Simulation summary

Q: What does r2SCAN give for Sr3RuS6 [#167]?
A: The lattice constant a is 11.62 Å, the lattice constant c is 11.58 Å, the density is 4.094 g/cm³ and the mean distance to the nearest neighbour is 2.550 Å.

Experimentally, C2HgN2O2 (Cmce) has a = 5.47, b = 10.376, c = 7.7 Å (295 K, X-ray diffraction, on the paper's own axes) and a density of 4.42 g/cm³ (fulminate).
Task: estimate the r²SCAN+D3(BJ) result for C2HgN2O2 [#64].
Answer: lattice constant a 5.357 Å, lattice constant b 10.57 Å, lattice constant c 7.413 Å, density 4.502 g/cm³ and mean distance to the nearest neighbour 1.307 Å

Q: What does r2SCAN give for KAu2PSe4 [#23]?
A: The lattice constant a is 6.442 Å, the lattice constant b is 8.272 Å, the lattice constant c is 8.548 Å, the density is 5.686 g/cm³ and the mean distance to the nearest neighbour is 2.447 Å.

In experiments on C8O4Se2 (Pnnm), a = 4.155, b = 8.943, c = 11.601 Å (crystal structure determination, on the paper's own axes).
Q: What does r²SCAN+D3(BJ) give for C8O4Se2 [#58] (P = 1 GPa)?
A: The lattice constant a is 3.881 Å, the lattice constant b is 8.782 Å, the lattice constant c is 11.45 Å, the density is 2.706 g/cm³, the mean distance to the nearest neighbour is 1.347 Å and the shortest distance from C to its first shell of neighbours is 1.201 Å.

Task: estimate the r2SCAN result for Nb3VO10 [#1] ((001) in-plane biaxial strain of +1.6%).
Answer: lattice constant a 4.910 Å, lattice constant b 5.605 Å, lattice constant c 6.687 Å, density 4.891 g/cm³, mean distance to the nearest neighbour 1.815 Å and shortest distance from Nb to its first shell of neighbours 1.770 Å

Task: estimate the PBEsol result for GaAl3P4 [Pmm2].
Answer: lattice constant a 3.866 Å, lattice constant b 7.732 Å, lattice constant c 5.456 Å, density 2.796 g/cm³, mean distance to the nearest neighbour 2.364 Å and shortest distance from Ga to its first shell of neighbours 2.362 Å

Q: What does r²SCAN+D3(BJ) give for ordered WSe1.25Te0.75 [#156] ((0001) in-plane biaxial strain of +2%)?
A: The lattice constant a is 3.452 Å, the lattice constant c is 26.70 Å, the density is 9.120 g/cm³, the mean distance to the nearest neighbour is 2.597 Å, the shortest distance from W to its first shell of neighbours is 2.553 Å and the longest distance from W to its first shell of neighbours is 2.716 Å.

Q: What does r²SCAN+rVV10 give for TiMnTe4 [#12] (P = 8 GPa)?
A: The lattice constant a is 13.49 Å, the lattice constant b is 3.700 Å, the lattice constant c is 6.317 Å, the density is 7.288 g/cm³, the mean distance to the nearest neighbour is 2.665 Å and the shortest distance from Ti to its first shell of neighbours is 2.693 Å.

In experiments on MgCu2O3 (Pmmn), a = 4, b = 9.35, c = 3.19 Å (diffraction, on the paper's own axes).
Task: estimate the r2SCAN result for güggenite (MgCu2O3) (+1% [100] uniaxial strain).
Answer: lattice constant a 4.067 Å, lattice constant b 9.299 Å, lattice constant c 3.152 Å, density 5.554 g/cm³, mean distance to the nearest neighbour 1.934 Å and shortest distance from Cu to its first shell of neighbours 1.900 Å

As measured, unstrained LuAuSi (P-6m2) has a = 4.267 Å (single crystal, single-crystal diffractometry).
Task: estimate the r2SCAN result for LuAuSi [#187] (+0.75% [0001] uniaxial strain).
Answer: lattice constant a 4.274 Å, lattice constant c 7.259 Å, density 11.57 g/cm³, mean distance to the nearest neighbour 2.652 Å, shortest distance from Lu to its first shell of neighbours 2.918 Å and longest distance from Lu to its first shell of neighbours 3.629 Å

In the lab, PbSe (Fm-3m) shows a density of 8.3 g/cm³.
Q: What does r²SCAN+rVV10 give for PbSe [P63mc]?
A: The lattice constant a is 4.123 Å, the lattice constant c is 17.38 Å, the density is 7.429 g/cm³ and the mean distance to the nearest neighbour is 2.805 Å.

Q: What does HSE06 give for Rb3MnO4 [I-42m] (at 0.5 GPa)?
A: The lattice constant a is 6.769 Å, the lattice constant c is 7.270 Å, the density is 3.742 g/cm³, the mean distance to the nearest neighbour is 2.114 Å, the shortest distance from Rb to its first shell of neighbours is 2.733 Å and the longest distance from Rb to its first shell of neighbours is 3.005 Å.

When YAlO3 (perovskite, Pnma) is measured, a = 3.68 Å (cubic or pseudocubic cell, on the paper's own axes). When unstrained YAlO3 (orthorhombic perovskite, Pnma) is measured, the density is 5.35 g/cm³.
Task: estimate the HSE06 result for YAlO3 perovskite ((001) in-plane biaxial strain of +0.5%).
Answer: lattice constant a 5.355 Å, lattice constant b 7.396 Å, lattice constant c 5.147 Å, density 5.340 g/cm³, mean distance to the nearest neighbour 1.973 Å and shortest distance from Al to its first shell of neighbours 1.906 Å

Task: estimate the r2SCAN result for Sr2Cr2O5 [#47] (AFM, alternating (001) planes).
Answer: lattice constant a 3.752 Å, lattice constant b 3.881 Å, lattice constant c 7.877 Å, density 5.202 g/cm³ and mean distance to the nearest neighbour 2.072 Å

Task: estimate the HSE06+D3 result for monoclinic benzene (C6H6) (P = 1 GPa).
Answer: lattice constant a 5.473 Å, lattice constant b 5.418 Å, lattice constant c 7.562 Å, density 1.234 g/cm³, mean distance to the nearest neighbour 1.082 Å and shortest distance from C to its first shell of neighbours 1.082 Å

Task: estimate the r2SCAN result for Hf2TaVGe2 [#71].
Answer: lattice constant a 3.654 Å, lattice constant b 3.884 Å, lattice constant c 14.58 Å, density 11.78 g/cm³ and mean distance to the nearest neighbour 2.686 Å